Simulation summary

Q: What does PET-OMat-S (machine-learned potential) give for SiSe2 (C2221)?
A: The volume per atom is 29.9 Å3/atom.
Measurements on SiSe2 (Ibam) find a volume of 28.25 Å³/atom (diffraction).

Q: What does DFT-r2SCAN give for Li9BiSb2 (Immm) (+1.5% biaxial strain in the (001) plane, other dimensions held) (remark: doubtful)?
A: The effective mass of electrons is 0.35 mₑ.